Task: estimate the r²SCAN result for HfTaMo2Ge2 [P4mm, No. 99].
Answer: D(E) averaged from about 0.2 eV below to about 0.2 eV above E_F 0.669 states/eV per atom

Task: estimate the TM result for ZrP (zirconium monophosphide) [P63/mmc, No. 194] (keeping the NpP lattice).
Answer: D(E) averaged from about 0.2 eV below to about 0.2 eV above E_F 0.555 states/eV per atom and mean Fermi velocity ⟨v_F⟩ 4.348 10⁵ m/s

Task: estimate the SCAN result for rock salt mercury(II) telluride [Fm-3m, No. 225] (at p = 4 GPa).
Answer: D(E) averaged from about 0.2 eV below to about 0.2 eV above E_F 0.523 states/eV per atom and mean Fermi velocity ⟨v_F⟩ 9.413 10⁵ m/s

Task: estimate the r²SCAN result for ZrPt3Ge2Si2 [Pm, No. 6] (keeping the ZrNi3Ge2Si2 lattice).
Answer: D(E) averaged from about 0.2 eV below to about 0.2 eV above E_F 0.377 states/eV per atom

Task: estimate the r2SCAN+SOC result for Nb3Mo3PbGe [R3, No. 146] (uniaxial strain ε = +3% along [0001]).
Answer: D(E) averaged from about 0.2 eV below to about 0.2 eV above E_F 0.424 states/eV per atom

Task: estimate the PBEsol+SOC result for LaY3Ag2 [P4/mmm, No. 123] (uniaxial strain ε = +3.6% along [110]).
Answer: D(E) averaged from about 0.2 eV below to about 0.2 eV above E_F 1.140 states/eV per atom, strain energy per atom 6.659 meV/atom and stress along the uniaxial loading direction (positive for tension) 2.211 GPa

Task: estimate the rVV10 result for rhombohedral arsenic (uniaxial strain ε = +3% along [11-20]).
Answer: D(E) averaged from about 0.2 eV below to about 0.2 eV above E_F 0.108 states/eV per atom, strain energy per atom 4.779 meV/atom and stress along the uniaxial loading direction (positive for tension) 2.259 GPa

Task: estimate the GGA-PBEsol result for Zr3O [P6322, No. 182] (ε_biax = +0.5% in the (0001) plane).
Answer: D(E) averaged from about 0.2 eV below to about 0.2 eV above E_F 0.701 states/eV per atom, strain energy per atom 0.651 meV/atom and mean in-plane stress σ_∥ (positive = tensile) 1.254 GPa

Task: estimate the LAK result for LiNi5 [P-62m, No. 189].
Answer: D(E) averaged from about 0.2 eV below to about 0.2 eV above E_F 1.106 states/eV per atom, near-E_F spin polarization -77.00 % and largest local spin magnetic moment μ_spin 0.758 Bohr magnetons

Q: What does vdW-DF2 give for TiNb5C3 [R3, No. 146]?
A: The D(E) averaged from about 0.2 eV below to about 0.2 eV above E_F is 0.628 states/eV per atom.

Task: estimate the DFT-LDA result for TaW5Mo4 [P4/mmm, No. 123] (remark: doubtful).
Answer: D(E) averaged from about 0.2 eV below to about 0.2 eV above E_F 0.581 states/eV per atom

Task: estimate the HSE result for MnAgIn2Te4 [I-42m, No. 121] (ε_biax = +3% in the (001) plane).
Answer: D(E) averaged from about 0.2 eV below to about 0.2 eV above E_F 0.285 states/eV per atom, near-E_F spin polarization -50.40 % and largest local spin magnetic moment μ_spin 4.434 Bohr magnetons

Task: estimate the HSE result for CrB-type manganese monoboride (ε_biax = +1% in the (001) plane).
Answer: D(E) averaged from about 0.2 eV below to about 0.2 eV above E_F 0.259 states/eV per atom, near-E_F spin polarization -5.43 % and largest local spin magnetic moment μ_spin 2.694 Bohr magnetons

Q: What does GGA-PBEsol give for Y2Cu2Ga [Cmmm, No. 65]?
A: The D(E) averaged from about 0.2 eV below to about 0.2 eV above E_F is 0.708 states/eV per atom.

Q: What does WC give for Pd7Hg [Fm-3m, No. 225] (remark: doubtful)?
A: The D(E) averaged from about 0.2 eV below to about 0.2 eV above E_F is 1.619 states/eV per atom.

Task: estimate the HSE result for Y2Co5P2 [P4/mmm, No. 123] (ε_biax = -1.5% in the (001) plane) (remark: doubtful: the run may have ended in a false, metastable or unconverged electronic or spin state).
Answer: D(E) averaged from about 0.2 eV below to about 0.2 eV above E_F 0.225 states/eV per atom, near-E_F spin polarization -9.54 % and largest local spin magnetic moment μ_spin 1.875 Bohr magnetons

Task: estimate the DFT-LDA result for V3Ag [Pm-3m].
Answer: D(E) averaged from about 0.2 eV below to about 0.2 eV above E_F 1.599 states/eV per atom and mean Fermi velocity ⟨v_F⟩ 2.542 10⁵ m/s

Q: What does DFT-LDA give for VPbO2 [R-3m]?
A: The D(E) averaged from about 0.2 eV below to about 0.2 eV above E_F is 1.039 states/eV per atom, the mean Fermi velocity ⟨v_F⟩ is 1.943 10⁵ m/s, the near-E_F spin polarization is 91.70 % and the largest local spin magnetic moment μ_spin is 1.686 Bohr magnetons.

Task: estimate the r²SCAN result for Hf4Ga2S [C2/m, No. 12].
Answer: D(E) averaged from about 0.2 eV below to about 0.2 eV above E_F 0.555 states/eV per atom

Task: estimate the r2SCAN+rVV10 result for Ti2CoNiSi2 [R3m] (+3% biaxial strain in the (0001) plane) (remark: doubtful: the average over energy may be far from the value at the Fermi level itself, and can even change the other way).
Answer: D(E) averaged from about 0.2 eV below to about 0.2 eV above E_F 0.740 states/eV per atom

Q: What does r2SCAN+SOC give for Hf3Rh [Cmcm, No. 63] (keeping the Ti3Rh lattice)?
A: The D(E) averaged from about 0.2 eV below to about 0.2 eV above E_F is 0.686 states/eV per atom.

Q: What does HSEsol give for YNb2Al4 [I4/mmm, No. 139]?
A: The D(E) averaged from about 0.2 eV below to about 0.2 eV above E_F is 0.345 states/eV per atom, the isotropic shear modulus μ (Hill approximation) is 90.57 GPa, the Young's modulus (Voigt–Reuss–Hill average) is 219.4 GPa, the stiffness matrix element C11 is 225.0 GPa, the stiffness matrix element C12 is 95.11 GPa and the stiffness matrix element C13 is 62.62 GPa.

Task: estimate the GGA-PBEsol result for CoNiAgCu [Pmm2] (-1% uniaxial strain along [001]).
Answer: D(E) averaged from about 0.2 eV below to about 0.2 eV above E_F 1.143 states/eV per atom, mean Fermi velocity ⟨v_F⟩ 2.414 10⁵ m/s, near-E_F spin polarization -65.01 %, largest local spin magnetic moment μ_spin 1.667 Bohr magnetons, E_MCA (positive: easy axis, negative: easy plane) 0.067 meV/atom and magnetocrystalline anisotropy energy density (positive for an easy axis) 0.882 MJ/m³

Q: What does r²SCAN give for PbHg2Te3 [P-3m1, No. 164] (at p = 2 GPa)?
A: The D(E) averaged from about 0.2 eV below to about 0.2 eV above E_F is 0.277 states/eV per atom.

Q: What does HSE give for Rh5TlAl4 [P4/mmm, No. 123] (+3.6% shear deformation between [100] and [001])?
A: The D(E) averaged from about 0.2 eV below to about 0.2 eV above E_F is 0.208 states/eV per atom, the strain energy per atom is 3.116 meV/atom and the shear stress τ is 1.983 GPa.

Task: estimate the r2SCAN+SOC result for MnPtSn [F-43m, No. 216] (keeping the UPtSn lattice).
Answer: D(E) averaged from about 0.2 eV below to about 0.2 eV above E_F 0.597 states/eV per atom, largest local spin magnetic moment μ_spin 4.313 Bohr magnetons and largest single-atom μ_orb (magnitude) 0.008 Bohr magnetons
In experiments on unstrained MnPtSn (cubic half-Heusler, F-43m), the ordered moment is 3.52 μB (for Mn, 2 K, powder neutron diffraction).

Task: estimate the MGGAC result for rhombohedral elemental bismuth [R-3m, No. 166] (uniaxial strain ε = -1.5% along [11-20]) (remark: doubtful: the k-mesh, or the interpolation on it, may be too coarse).
Answer: D(E) averaged from about 0.2 eV below to about 0.2 eV above E_F 0.059 states/eV per atom

Task: estimate the GGA-PBEsol result for Mn2FeAl [Fm-3m, No. 225] (remark: not the ground state; doubtful).
Answer: D(E) averaged from about 0.2 eV below to about 0.2 eV above E_F 1.176 states/eV per atom and near-E_F spin polarization 43.98 %

Task: estimate the r2SCAN+D3(BJ) result for NbSiSe [P4/nmm] (-0.8% biaxial strain in the (001) plane).
Answer: D(E) averaged from about 0.2 eV below to about 0.2 eV above E_F 0.392 states/eV per atom, strain energy per atom 2.090 meV/atom and mean in-plane stress σ_∥ (positive = tensile) -2.236 GPa

Q: What does HSE give for Ce2ZnNiN [P4/mmm]?
A: The D(E) averaged from about 0.2 eV below to about 0.2 eV above E_F is 0.964 states/eV per atom, the isotropic shear modulus μ (Hill approximation) is 48.08 GPa, the Young's modulus (Voigt–Reuss–Hill average) is 125.8 GPa, the stiffness matrix element C11 is 204.6 GPa, the stiffness matrix element C12 is 55.64 GPa and the stiffness matrix element C13 is 75.90 GPa.

Q: What does AM05 give for Nb4CdGaC2 [P-6m2, No. 187]?
A: The D(E) averaged from about 0.2 eV below to about 0.2 eV above E_F is 0.392 states/eV per atom.

Task: estimate the vdW-DF2 result for Hf6NiAs2 [P-62m] (on the lattice of Ti6NiAs2).
Answer: D(E) averaged from about 0.2 eV below to about 0.2 eV above E_F 0.623 states/eV per atom